First-principles data

With DFT-PBE, we obtain for W₂Mo₂SSe₇ (space group P3m1, No. 156) a calculated lowest direct bandgap of 0.777 eV. Calculations on In₃Cl₂I (space group P6̄m2, No. 187) with HSE06@PBE yield a calculated lowest direct bandgap of 1.653 eV. Calculations on BaPbHfZrO₆ (space group Pmmm, No. 47) (-1% axial strain in the [010] direction) with rSCAN yield a calculated lowest direct bandgap of 4.096 eV. With hybrid DFT (HSE06), we obtain for ZrTiO4 (space group P2/c) (+1% biaxial strain in the (010) plane) a calculated lowest direct bandgap of 4.482 eV. Experimentally, unstrained ZrTiO4 (alloy, Pbcn) has a band gap of 3.65 eV (diffuse reflectance at room temperature). With HSE06@PBE, we obtain for 2H beta-GaSe ((0001) in-plane biaxial strain of +2.4%, no out-of-plane cell relaxation) a calculated lowest direct bandgap of 1.092 eV. Experimentally, unstrained GaSe (P63/mmc) has a smallest direct gap of 1.97 eV (powder, diffuse reflectance). Calculations on InAlN₂ (space group P3m1, No. 156) (+1% axial strain in the [0001] direction) with HSE06@PBE yield a calculated lowest direct bandgap of 1.962 eV. As measured, Al0.5In0.5N (alloy, wurtzite, P63mc) has an optical gap of 2.56 eV (film, sputtered on sapphire, degenerate n-type 10^20-10^21 cm-3, Burstein-Moss shifted). Calculations on Cd2HgTe3 (space group I-4m2) (-1.6% biaxial strain in the (001) plane) with HSE06@PBE (remark: doubtful: the k-mesh, or the interpolation on it, may be too coarse) yield a calculated lowest direct bandgap of 0.921 eV. With DFT-PBEsol, we obtain for Zr3Si3N8 (space group Pm) a calculated lowest direct bandgap of 2.003 eV. With DFT (r2SCAN), we obtain for BiSi₂NbO₈ (space group I4̄m2, No. 119) a calculated lowest direct bandgap of 1.231 eV. Calculations on Al₂PAs (space group Cc, No. 9) with HSE06@PBE yield a calculated lowest direct bandgap of 2.132 eV. Calculations on SnSiO₄ (space group Cmmm, No. 65) (-0.5% axial strain in the [100] direction) with DFT-PBE yield a calculated lowest direct bandgap of 1.828 eV. With GLLB-SC, we obtain for SrFBr (space group P6₃/mmc, No. 194) a calculated lowest direct bandgap of 8.699 eV. With DFT-PBE, we obtain for Na₃SI (space group R3, No. 146) (at the lattice parameters of Ag₃SI) a calculated lowest direct bandgap of 3.012 eV. With DFT-PBE, we obtain for orthorhombic BaF₂ a calculated lowest direct bandgap of 7.184 eV. Measurements on BaF2 (Fm-3m) find a smallest direct gap of 11.0 eV (far-UV reflectance). With vdW-DF2, we obtain for K3Sb (space group P63/mmc) (at 4 GPa) a calculated lowest direct bandgap of 0.610 eV. Experiment gives K3Sb (hexagonal, P63/mmc) a band gap of 1.1 eV (n-type photocathode). With GW (G0W0 from PBE), we obtain for cubic LaAlO₃ (space group Pm3̄m, No. 221) a calculated lowest direct bandgap of 4.818 eV. As measured, LaAlO3 (perovskite, R-3c) has a band gap of 5.6 eV. With HSE06@PBE, we obtain for Cd₃HgTe₄ (space group Pm, No. 6) (-3% axial strain in the [010] direction) a calculated lowest direct bandgap of 0.806 eV. Experiment gives Cd0.75Hg0.25Te (alloy, F-43m) an optical gap of 1.15 eV (film, electrodeposited as x = 0.72, annealed at 300 C with Hg loss, optical absorption). Calculations on PbSnTi2O6 (space group P4/mmm) with optB88-vdW yield a calculated lowest direct bandgap of 1.303 eV. Calculations on SnPtS₂Se₂ (space group P3m1, No. 156) (+1.2% axial strain in the [11̄00] direction) with r2SCAN+D3(BJ) yield a calculated lowest direct bandgap of 1.376 eV. Calculations on a sheet of SnI₂ (at the lattice parameters of GeI₂) with PBE0@PBE yield a calculated lowest direct bandgap of 3.901 eV. With hybrid DFT (HSE06), we obtain for Mo₄SeTe₇ (space group Pm, No. 6) a calculated lowest direct bandgap of 1.192 eV. Calculations on Ti₂Ni₂InP (space group R3m, No. 160) with HSEsol yield a calculated lowest direct bandgap of 0.353 eV. Calculations on CsRbAl₂BrCl₅ (space group Imm2, No. 44) with HSE06@PBE yield a calculated lowest direct bandgap of 2.886 eV. With r2SCANh, we obtain for YIn2AlN4 (space group P2/m) a calculated lowest direct bandgap of 2.090 eV. Calculations on GaVO₄ (space group Cmmm, No. 65) with LAK yield a calculated lowest direct bandgap of 0.788 eV. Calculations on InAl₂As₃ (space group P3m1, No. 156) with PBE+D3 yield a calculated lowest direct bandgap of 0.779 eV. With HSE06@PBE, we obtain for WSi3O8 (space group C2) (remark: doubtful: a missing or small moment may come from starting with too little spin, or none) a calculated lowest direct bandgap of 2.818 eV. With HSE06@PBE, we obtain for W3MoS4Se4 (space group Pm) (+0.75% uniaxial strain along [010]) a calculated lowest direct bandgap of 1.685 eV. With r2SCANh, we obtain for GaAl₂N₃ (space group P3m1, No. 156) a calculated lowest direct bandgap of 4.264 eV. Experiment gives GaAl2N3 (alloy, P63mc) a band gap of 4.87 eV (film, optical transmittance and reflectance). With HSE03, we obtain for LuTaO4 (space group P2/c) a calculated lowest direct bandgap of 5.789 eV. With hybrid DFT (HSE06), we obtain for anatase TiO₂ (space group I4₁/amd, No. 141) (+1% axial strain in the [001] direction) a calculated lowest direct bandgap of 3.992 eV. As measured, unstrained TiO2 (anatase, I41/amd) has a smallest direct gap of 3.5 eV. Calculations on Mg2SnSiO6 (space group R3) (+3% biaxial strain in the (0001) plane) with DFT-PBE yield a calculated lowest direct bandgap of 2.914 eV.